Computed values

Q: What does PBEsol give for LiAlO2 in P41212?
A: The volume is 10.5 Å³ per atom.
Measurements on it find a volume of 10.52 Å³/atom (diffraction).